Simulation summary

| Formula | Space group | Theory | Remark | Result | measured |
|---|---|---|---|---|---|
| K2NaAlP2 | Ibam | DFT-HSE06 | - | lattice contribution to the a-axis thermal conductivity at 300 K (HSE06 + BTE) 2.35 W/(m·K); lattice contribution to the thermal conductivity along b at 300 K (Boltzmann transport, HSE06 hybrid functional) 1.58 W/(m·K); κL along c at 300 K (HSE06, phonon BTE) 3.52 W/(m·K); thermal-conductivity-weighted median phonon mean free path at 300 K from HSE06 BTE calculations 20.5 nm; average isotopically pure lattice thermal conductivity at 300 K (BTE, HSE06) 2.49 W/(m·K); four-phonon scattering fraction for heat-carrying phonons at 300 K (BTE, HSE06) 8.9 % | - |
| Gd2MoO6 | C2/c | DFT-HSE06 | without scattering by spins | lattice contribution to the a-axis thermal conductivity at 300 K (HSE06 + BTE) 2.08 W/(m·K); lattice contribution to the thermal conductivity along b at 300 K (Boltzmann transport, HSE06 hybrid functional) 2.00 W/(m·K); κL along c at 300 K (HSE06, phonon BTE) 2.66 W/(m·K); average isotopically pure lattice thermal conductivity at 300 K (BTE, HSE06) 2.26 W/(m·K); largest principal value of the lattice thermal conductivity tensor at 300 K (HSE06, phonon BTE) 2.69 W/(m·K) | - |
| ilmenite zinc metastannate | - | DFT-HSE06 | - | lattice contribution to the a-axis thermal conductivity at 300 K (HSE06 + BTE) 7.25 W/(m·K); lattice contribution to the thermal conductivity along b at 300 K (Boltzmann transport, HSE06 hybrid functional) 7.25 W/(m·K); κL along c at 300 K (HSE06, phonon BTE) 5.05 W/(m·K); thermal-conductivity-weighted median phonon mean free path at 300 K from HSE06 BTE calculations 38.3 nm; average isotopically pure lattice thermal conductivity at 300 K (BTE, HSE06) 6.59 W/(m·K); four-phonon scattering fraction for heat-carrying phonons at 300 K (BTE, HSE06) 12.7 % | - |
| KAgZrTe3 | P2_1/m | DFT-HSE06 | - | lattice contribution to the a-axis thermal conductivity at 300 K (HSE06 + BTE) 0.45 W/(m·K); lattice contribution to the thermal conductivity along b at 300 K (Boltzmann transport, HSE06 hybrid functional) 1.50 W/(m·K); κL along c at 300 K (HSE06, phonon BTE) 0.64 W/(m·K); thermal-conductivity-weighted median phonon mean free path at 300 K from HSE06 BTE calculations 13.1 nm; average isotopically pure lattice thermal conductivity at 300 K (BTE, HSE06) 0.94 W/(m·K); four-phonon scattering fraction for heat-carrying phonons at 300 K (BTE, HSE06) 10.5 % | - |
| Mn5O8 | C2/m | DFT-HSE06 | without scattering by spins | lattice contribution to the a-axis thermal conductivity at 300 K (HSE06 + BTE) 10.79 W/(m·K); lattice contribution to the thermal conductivity along b at 300 K (Boltzmann transport, HSE06 hybrid functional) 15.04 W/(m·K); κL along c at 300 K (HSE06, phonon BTE) 16.96 W/(m·K); average isotopically pure lattice thermal conductivity at 300 K (BTE, HSE06) 13.87 W/(m·K); largest principal value of the lattice thermal conductivity tensor at 300 K (HSE06, phonon BTE) 17.03 W/(m·K) | - |
| La3Au3Bi4 | I-43d | DFT-HSE06 | - | lattice contribution to the a-axis thermal conductivity at 300 K (HSE06 + BTE) 1.57 W/(m·K); lattice contribution to the thermal conductivity along b at 300 K (Boltzmann transport, HSE06 hybrid functional) 1.57 W/(m·K); κL along c at 300 K (HSE06, phonon BTE) 1.57 W/(m·K); thermal-conductivity-weighted median phonon mean free path at 300 K from HSE06 BTE calculations 58.0 nm; average isotopically pure lattice thermal conductivity at 300 K (BTE, HSE06) 1.57 W/(m·K); four-phonon scattering fraction for heat-carrying phonons at 300 K (BTE, HSE06) 4.2 % | - |
| ilmenite cadmium metastannate | R-3 | DFT-HSE06 | - | lattice contribution to the a-axis thermal conductivity at 300 K (HSE06 + BTE) 8.33 W/(m·K); lattice contribution to the thermal conductivity along b at 300 K (Boltzmann transport, HSE06 hybrid functional) 8.33 W/(m·K); κL along c at 300 K (HSE06, phonon BTE) 5.75 W/(m·K); thermal-conductivity-weighted median phonon mean free path at 300 K from HSE06 BTE calculations 58.8 nm; average isotopically pure lattice thermal conductivity at 300 K (BTE, HSE06) 7.57 W/(m·K); four-phonon scattering fraction for heat-carrying phonons at 300 K (BTE, HSE06) 9.2 % | - |
| MgZrN2 | I4_1/amd | DFT-HSE06 | - | lattice contribution to the a-axis thermal conductivity at 300 K (HSE06 + BTE) 13.53 W/(m·K); lattice contribution to the thermal conductivity along b at 300 K (Boltzmann transport, HSE06 hybrid functional) 13.53 W/(m·K); κL along c at 300 K (HSE06, phonon BTE) 11.04 W/(m·K); thermal-conductivity-weighted median phonon mean free path at 300 K from HSE06 BTE calculations 104.9 nm; average isotopically pure lattice thermal conductivity at 300 K (BTE, HSE06) 12.98 W/(m·K); four-phonon scattering fraction for heat-carrying phonons at 300 K (BTE, HSE06) 10.2 % | - |
| PbSb2O6-type strontium metaantimonate | P-31m | DFT-HSE06 | - | lattice contribution to the a-axis thermal conductivity at 300 K (HSE06 + BTE) 13.61 W/(m·K); lattice contribution to the thermal conductivity along b at 300 K (Boltzmann transport, HSE06 hybrid functional) 13.61 W/(m·K); κL along c at 300 K (HSE06, phonon BTE) 5.03 W/(m·K); thermal-conductivity-weighted median phonon mean free path at 300 K from HSE06 BTE calculations 38.6 nm; average isotopically pure lattice thermal conductivity at 300 K (BTE, HSE06) 10.83 W/(m·K); four-phonon scattering fraction for heat-carrying phonons at 300 K (BTE, HSE06) 5.5 % | - |
| magnesium metaborate | C2/c | DFT-HSE06 | - | lattice contribution to the a-axis thermal conductivity at 300 K (HSE06 + BTE) 14.19 W/(m·K); lattice contribution to the thermal conductivity along b at 300 K (Boltzmann transport, HSE06 hybrid functional) 17.47 W/(m·K); κL along c at 300 K (HSE06, phonon BTE) 28.09 W/(m·K); thermal-conductivity-weighted median phonon mean free path at 300 K from HSE06 BTE calculations 28.6 nm; average isotopically pure lattice thermal conductivity at 300 K (BTE, HSE06) 19.53 W/(m·K); four-phonon scattering fraction for heat-carrying phonons at 300 K (BTE, HSE06) 8.0 % | - |
| CdZnTe2 | I-42d | DFT-HSE06 | - | lattice contribution to the a-axis thermal conductivity at 300 K (HSE06 + BTE) 6.07 W/(m·K); lattice contribution to the thermal conductivity along b at 300 K (Boltzmann transport, HSE06 hybrid functional) 6.07 W/(m·K); κL along c at 300 K (HSE06, phonon BTE) 5.73 W/(m·K); thermal-conductivity-weighted median phonon mean free path at 300 K from HSE06 BTE calculations 154.9 nm; average isotopically pure lattice thermal conductivity at 300 K (BTE, HSE06) 6.07 W/(m·K); four-phonon scattering fraction for heat-carrying phonons at 300 K (BTE, HSE06) 17.0 % | Cd0.5Zn0.5Te (alloy, F-43m): thermal conductivity 2.473 W/(m K) (295 K, photopyroelectric diffusivity and effusivity) |
| MgNiMn3O8 | R-3m | DFT-HSE06 | without scattering by spins | lattice contribution to the a-axis thermal conductivity at 300 K (HSE06 + BTE) 20.78 W/(m·K); lattice contribution to the thermal conductivity along b at 300 K (Boltzmann transport, HSE06 hybrid functional) 20.78 W/(m·K); κL along c at 300 K (HSE06, phonon BTE) 9.01 W/(m·K); average isotopically pure lattice thermal conductivity at 300 K (BTE, HSE06) 17.08 W/(m·K); largest principal value of the lattice thermal conductivity tensor at 300 K (HSE06, phonon BTE) 20.78 W/(m·K) | - |
| Cu2GaAlS4 | I-4 | DFT-HSE06 | - | lattice contribution to the a-axis thermal conductivity at 300 K (HSE06 + BTE) 6.90 W/(m·K); lattice contribution to the thermal conductivity along b at 300 K (Boltzmann transport, HSE06 hybrid functional) 6.90 W/(m·K); κL along c at 300 K (HSE06, phonon BTE) 6.95 W/(m·K); thermal-conductivity-weighted median phonon mean free path at 300 K from HSE06 BTE calculations 246.3 nm; average isotopically pure lattice thermal conductivity at 300 K (BTE, HSE06) 6.95 W/(m·K); four-phonon scattering fraction for heat-carrying phonons at 300 K (BTE, HSE06) 12.7 % | - |
| HfSnO4 | Cmmm | DFT-HSE06 | - | lattice contribution to the a-axis thermal conductivity at 300 K (HSE06 + BTE) 28.09 W/(m·K); lattice contribution to the thermal conductivity along b at 300 K (Boltzmann transport, HSE06 hybrid functional) 25.51 W/(m·K); κL along c at 300 K (HSE06, phonon BTE) 47.83 W/(m·K); thermal-conductivity-weighted median phonon mean free path at 300 K from HSE06 BTE calculations 77.7 nm; average isotopically pure lattice thermal conductivity at 300 K (BTE, HSE06) 34.45 W/(m·K); four-phonon scattering fraction for heat-carrying phonons at 300 K (BTE, HSE06) 3.5 % | - |
| scandium oxysulfide | P-3m1 | DFT-HSE06 | - | lattice contribution to the a-axis thermal conductivity at 300 K (HSE06 + BTE) 15.99 W/(m·K); lattice contribution to the thermal conductivity along b at 300 K (Boltzmann transport, HSE06 hybrid functional) 15.99 W/(m·K); κL along c at 300 K (HSE06, phonon BTE) 10.95 W/(m·K); thermal-conductivity-weighted median phonon mean free path at 300 K from HSE06 BTE calculations 22.5 nm; average isotopically pure lattice thermal conductivity at 300 K (BTE, HSE06) 14.41 W/(m·K); 4-phonon to total scattering rate ratio τ_4ph⁻¹/τ_tot⁻¹ for heat-carrying modes at 300 K (HSE06) 5 % | - |
| AgHf4N3 | R-3m | DFT-HSE06 | without scattering by electrons; metallic, and in good metals electrons carry most of the heat; the lattice part leaves out scattering by electrons, so may be too high | lattice contribution to the a-axis thermal conductivity at 300 K (HSE06 + BTE) 8.36 W/(m·K); lattice contribution to the thermal conductivity along b at 300 K (Boltzmann transport, HSE06 hybrid functional) 8.36 W/(m·K); κL along c at 300 K (HSE06, phonon BTE) 2.58 W/(m·K); average isotopically pure lattice thermal conductivity at 300 K (BTE, HSE06) 6.65 W/(m·K); largest principal value of the lattice thermal conductivity tensor at 300 K (HSE06, phonon BTE) 8.36 W/(m·K) | - |
| TiV2O4 | Fd-3m | DFT-HSE06 | without scattering by spins | lattice contribution to the a-axis thermal conductivity at 300 K (HSE06 + BTE) 28.95 W/(m·K); lattice contribution to the thermal conductivity along b at 300 K (Boltzmann transport, HSE06 hybrid functional) 28.95 W/(m·K); κL along c at 300 K (HSE06, phonon BTE) 28.95 W/(m·K); average isotopically pure lattice thermal conductivity at 300 K (BTE, HSE06) 29.18 W/(m·K); largest principal value of the lattice thermal conductivity tensor at 300 K (HSE06, phonon BTE) 28.95 W/(m·K) | - |
| Al2WO6 | P42/mnm | DFT-HSE06 | - | lattice contribution to the a-axis thermal conductivity at 300 K (HSE06 + BTE) 13.56 W/(m·K); lattice contribution to the thermal conductivity along b at 300 K (Boltzmann transport, HSE06 hybrid functional) 13.56 W/(m·K); κL along c at 300 K (HSE06, phonon BTE) 11.19 W/(m·K); thermal-conductivity-weighted median phonon mean free path at 300 K from HSE06 BTE calculations 55.8 nm; average isotopically pure lattice thermal conductivity at 300 K (BTE, HSE06) 12.86 W/(m·K); four-phonon scattering fraction for heat-carrying phonons at 300 K (BTE, HSE06) 3.4 % | - |
| LuMoO4 | C2/c | DFT-HSE06 | without scattering by spins | lattice contribution to the a-axis thermal conductivity at 300 K (HSE06 + BTE) 5.53 W/(m·K); lattice contribution to the thermal conductivity along b at 300 K (Boltzmann transport, HSE06 hybrid functional) 4.42 W/(m·K); κL along c at 300 K (HSE06, phonon BTE) 5.69 W/(m·K); average isotopically pure lattice thermal conductivity at 300 K (BTE, HSE06) 5.26 W/(m·K); largest principal value of the lattice thermal conductivity tensor at 300 K (HSE06, phonon BTE) 5.77 W/(m·K) | - |
| Mg2InAsN4 | Pmn2_1 | DFT-HSE06 | - | lattice contribution to the a-axis thermal conductivity at 300 K (HSE06 + BTE) 42.40 W/(m·K); lattice contribution to the thermal conductivity along b at 300 K (Boltzmann transport, HSE06 hybrid functional) 32.47 W/(m·K); κL along c at 300 K (HSE06, phonon BTE) 43.29 W/(m·K); thermal-conductivity-weighted median phonon mean free path at 300 K from HSE06 BTE calculations 461.6 nm; average isotopically pure lattice thermal conductivity at 300 K (BTE, HSE06) 39.96 W/(m·K); 4-phonon to total scattering rate ratio τ_4ph⁻¹/τ_tot⁻¹ for heat-carrying modes at 300 K (HSE06) 2.4 % | - |
| β-tantalum oxynitride | - | DFT-HSE06 | - | lattice contribution to the a-axis thermal conductivity at 300 K (HSE06 + BTE) 24.95 W/(m·K); lattice contribution to the thermal conductivity along b at 300 K (Boltzmann transport, HSE06 hybrid functional) 26.05 W/(m·K); κL along c at 300 K (HSE06, phonon BTE) 25.15 W/(m·K); thermal-conductivity-weighted median phonon mean free path at 300 K from HSE06 BTE calculations 73.8 nm; average isotopically pure lattice thermal conductivity at 300 K (BTE, HSE06) 25.53 W/(m·K); four-phonon scattering fraction for heat-carrying phonons at 300 K (BTE, HSE06) 2.4 % | - |
| scheelite-type SrMoO4 | I41/a | DFT-HSE06 | - | lattice contribution to the a-axis thermal conductivity at 300 K (HSE06 + BTE) 3.18 W/(m·K); lattice contribution to the thermal conductivity along b at 300 K (Boltzmann transport, HSE06 hybrid functional) 3.18 W/(m·K); κL along c at 300 K (HSE06, phonon BTE) 2.75 W/(m·K); thermal-conductivity-weighted median phonon mean free path at 300 K from HSE06 BTE calculations 11.6 nm; average isotopically pure lattice thermal conductivity at 300 K (BTE, HSE06) 3.09 W/(m·K); four-phonon scattering fraction for heat-carrying phonons at 300 K (BTE, HSE06) 9.6 % | thermal conductivity 4.04 W/(m K) (in the basal plane, 295 K, quoted from Flournoy and Brixner 1965), thermal conductivity 4.2 W/(m K) (tetragonal, single crystal, along c, 300 K) |
| CaAl2P2 | P6_3/mmc | DFT-HSE06 | - | lattice contribution to the a-axis thermal conductivity at 300 K (HSE06 + BTE) 17.72 W/(m·K); lattice contribution to the thermal conductivity along b at 300 K (Boltzmann transport, HSE06 hybrid functional) 17.72 W/(m·K); κL along c at 300 K (HSE06, phonon BTE) 11.68 W/(m·K); thermal-conductivity-weighted median phonon mean free path at 300 K from HSE06 BTE calculations 38.2 nm; average isotopically pure lattice thermal conductivity at 300 K (BTE, HSE06) 15.97 W/(m·K); four-phonon scattering fraction for heat-carrying phonons at 300 K (BTE, HSE06) 6.7 % | - |
| Sr4SeS3 | C2/m | DFT-HSE06 | - | lattice contribution to the a-axis thermal conductivity at 300 K (HSE06 + BTE) 5.84 W/(m·K); lattice contribution to the thermal conductivity along b at 300 K (Boltzmann transport, HSE06 hybrid functional) 6.35 W/(m·K); κL along c at 300 K (HSE06, phonon BTE) 5.14 W/(m·K); thermal-conductivity-weighted median phonon mean free path at 300 K from HSE06 BTE calculations 42.1 nm; average isotopically pure lattice thermal conductivity at 300 K (BTE, HSE06) 5.83 W/(m·K); four-phonon scattering fraction for heat-carrying phonons at 300 K (BTE, HSE06) 7.4 % | - |